DFT results

Crystal	Space group	Case	Theory	Computed band gap Eg [eV]	observed
O4 Sn1 Sr2	Pbam	-	HSE06	4.14	O4 Sn1 Sr2 (Cmce): optical gap = 4.6 eV (roughly, at an unstated temperature, by optical absorption)
zinc-blende CdS	F4̄3m	start: HSE06	GW (G0W0 from HSE06)	2.66	band gap = 2.41 eV (cubic)
C8 Ga24 N24 Si7 Ti1	Cm	-	r²SCANh	3.85	-
Al1 Sn1 V6	Pm3̄	NM calculation	r²SCAN	0.00	-
Mn2 O16 Ta4 Zn3	P1	-	HSE06	3.21	-
α-Mg₃Sb₂	-	-	HSE06	0.59	band gap = 0.82 eV (α, 298 K)
monoclinic Cu₂GeS₃	-	-	HSE06	1.20	band gap = 1.59 eV (exciton photoluminescence)
As1 Cu1 Ge1 Te1	R3m	-	HSE06	0.00	-